Calculations on TaWMo2P4 (space group Pmm2) with r²SCAN yield a DOS near E_F (about ±0.2 eV) of 0.374 states/eV per atom.

With r²SCAN, we obtain for PtNiSi₂ (space group Pmn2₁) (+1.6% biaxial strain parallel to (100)) a DOS near E_F (about ±0.2 eV) of 0.298 states/eV per atom.

With GGA-PBEsol, we obtain for Ni₃Sn₂Sb₂ (space group Cm) (-1.6% biaxial strain parallel to (001)) a DOS near E_F (about ±0.2 eV) of 0.399 states/eV per atom, an energy difference ΔE with respect to the unstrained lattice of 5.436 meV per atom and a mean in-plane normal stress in the tension-positive convention of -3.007 GPa.

Calculations on a 2D sheet of TaWMo₂Se₈ with GGA-PBEsol yield a DOS near E_F (about ±0.2 eV) of 0.484 states/eV per atom.

With GGA-PBE, we obtain for C54 TiSi₂ (space group Fddd) a DOS near E_F (about ±0.2 eV) of 0.357 states/eV per atom.

With DFT-LDA, we obtain for Ni6SbS2 (space group I4mm) a DOS near E_F (about ±0.2 eV) of 0.773 states/eV per atom.

Calculations on Ta₄NbC₅ (space group C2/m) with GGA-PBEsol yield a DOS near E_F (about ±0.2 eV) of 0.322 states/eV per atom.

With GGA-PBEsol, we obtain for TaSiCSn (space group Pmn21) a DOS near E_F (about ±0.2 eV) of 0.463 states/eV per atom.

With GGA-PBE, we obtain for InNb₂AsS₄ (space group P3̄m1) (remark: doubtful) a DOS near E_F (about ±0.2 eV) of 0.382 states/eV per atom.

With GGA-PBE, we obtain for L12 AgPt₃ (-4.5% strain along the [001] axis, no transverse cell relaxation) a DOS near E_F (about ±0.2 eV) of 0.893 states/eV per atom, a Fermi velocity averaged over the Fermi surface of 4.249 10⁵ m/s, an energy difference ΔE with respect to the unstrained lattice of 28.72 meV per atom and a uniaxial stress (+ tensile, − compressive) of -13.40 GPa.

With LAK, we obtain for PbTa₄C₄Sn (space group P3m1) (at the lattice parameters of GeTa₄C₄Sn) a DOS near E_F (about ±0.2 eV) of 0.165 states/eV per atom.

Calculations on CrFeN₂ (space group P4̄m2) (at the lattice parameters of VFeN₂) with r²SCAN yield a DOS near E_F (about ±0.2 eV) of 0.452 states/eV per atom, a Fermi velocity averaged over the Fermi surface of 3.951 10⁵ m/s, a spin polarisation near the Fermi level of 0.57 % and a maximum spin magnetic moment on a single atom of 1.939 μB.

Calculations on CoAgC₂ (space group Amm2) with GGA-PBE yield a DOS near E_F (about ±0.2 eV) of 0.750 states/eV per atom, a Fermi velocity averaged over the Fermi surface of 2.006 10⁵ m/s, a spin polarisation near the Fermi level of -48.95 % and a maximum spin magnetic moment on a single atom of 1.338 μB.

With GGA-PBE, we obtain for Al₂NAs (space group Pmn2₁) a DOS near E_F (about ±0.2 eV) of 0.076 states/eV per atom.

Calculations on CuSiN₂ (space group I4̄2d) (P = 2.5 GPa) with RPBE (remark: doubtful) yield a DOS near E_F (about ±0.2 eV) of 0.508 states/eV per atom and a spin polarisation near the Fermi level of -21.02 %.

With vdW-DF-cx, we obtain for AgAuB₂C₂ (space group P3̄m1) (-2% biaxial strain parallel to (0001)) a DOS near E_F (about ±0.2 eV) of 0.246 states/eV per atom.

Calculations on VSnS₄ (space group C2/m) (uniaxial [001] strain of +2.4%) with PBE+D3(BJ) yield a DOS near E_F (about ±0.2 eV) of 0.463 states/eV per atom, a spin polarisation near the Fermi level of 50.24 %, a maximum spin magnetic moment on a single atom of 0.733 μB, an energy difference ΔE with respect to the unstrained lattice of 4.035 meV per atom and a uniaxial stress (+ tensile, − compressive) of 2.844 GPa.

With r²SCAN, we obtain for WMoN₂ (space group Imm2) (uniaxial [100] strain of +0.5%) (remark: doubtful: the average over energy may be far from the value at the Fermi level itself, and can even change the other way) a DOS near E_F (about ±0.2 eV) of 0.413 states/eV per atom.

With rev-vdW-DF2, we obtain for PbWS₂Se₂ (space group P2/m) (remark: doubtful) a DOS near E_F (about ±0.2 eV) of 0.323 states/eV per atom.

With PBE+D3(BJ), we obtain for InGaAl₂Se₆ (space group R3) (remark: doubtful) a DOS near E_F (about ±0.2 eV) of 0.012 states/eV per atom.

With r²SCAN, we obtain for LiZnSb (space group P4/nmm) (+0.5% biaxial strain in the (100) plane) (remark: doubtful) a DOS near E_F (about ±0.2 eV) of 0.044 states/eV per atom.

With GGA-PBEsol, we obtain for Si (space group Pm3̄m) a DOS near E_F (about ±0.2 eV) of 0.425 states/eV per atom, a Fermi velocity averaged over the Fermi surface of 13.32 10⁵ m/s, a Hill-averaged shear modulus G_H of 27.00 GPa, a Young's modulus (Voigt–Reuss–Hill average) of 74.84 GPa, a C11 of 220.8 GPa and a C12 of 54.04 GPa. In experiments on Si (Fd-3m), the shear modulus is 66.2 GPa and the Young's modulus is 160 GPa (298 K).

With LDA+U, we obtain for SnZnPF (space group P4/mmm) a DOS near E_F (about ±0.2 eV) of 0.366 states/eV per atom.

Calculations on HfTi₂N₃ (space group P3̄m1) (-0.8% biaxial strain parallel to (112̄0)) with optB88-vdW (remark: doubtful: the k-mesh, or the interpolation on it, may be too coarse) yield a DOS near E_F (about ±0.2 eV) of 0.349 states/eV per atom.

With GGA-PBE, we obtain for Ti₃V₂CN₄ (space group R3m) (sheared by +1.8% between the [0001] and [11̄00] axes) a DOS near E_F (about ±0.2 eV) of 0.484 states/eV per atom.

Calculations on Nd2NiO4 (space group I4/mmm) with GGA-PBEsol yield a DOS near E_F (about ±0.2 eV) of 1.856 states/eV per atom, a spin polarisation near the Fermi level of 91.39 % and a maximum spin magnetic moment on a single atom of 2.674 μB. Experimentally, Nd2NiO4 (low-temperature tetragonal (LTT) Ruddlesden-Popper, P42/ncm) has an ordered moment of 3.2 μB (powder, for Nd, 1.5 K, earlier experiment).

With r2SCAN+rVV10, we obtain for BiTaS₂Se₂ (space group P3m1) (P = 4.5 GPa) a DOS near E_F (about ±0.2 eV) of 0.643 states/eV per atom.

Calculations on TiWMoC₂ (space group R3m) with DFT-LDA yield a DOS near E_F (about ±0.2 eV) of 0.690 states/eV per atom.

With revTPSS, we obtain for CSi₅ (space group P3m1) (P = 3 GPa) a DOS near E_F (about ±0.2 eV) of 0.144 states/eV per atom.

Calculations on NiAs-type CrTe (-1% biaxial strain parallel to (0001)) with BLYP yield a DOS near E_F (about ±0.2 eV) of 0.473 states/eV per atom, a Fermi velocity averaged over the Fermi surface of 3.503 10⁵ m/s, a spin polarisation near the Fermi level of 76.46 %, a maximum spin magnetic moment on a single atom of 3.814 μB, an energy difference ΔE with respect to the unstrained lattice of 1.429 meV per atom and a mean in-plane normal stress in the tension-positive convention of -0.917 GPa. In experiments on unstrained CrTe (NiAs type, P63/mmc), the ordered moment is 2.45 μB (for Cr).

With DFT-LDA, we obtain for SnPbZrNbO₆ (space group P4mm) (P = 5 GPa) (remark: doubtful) a DOS near E_F (about ±0.2 eV) of 0.192 states/eV per atom.

With GGA-PBEsol, we obtain for InGaCuO₄ (space group R3m) (uniaxial [112̄0] strain of +0.75%) a DOS near E_F (about ±0.2 eV) of 0.320 states/eV per atom, a spin polarisation near the Fermi level of -85.00 % and a maximum spin magnetic moment on a single atom of 0.594 μB.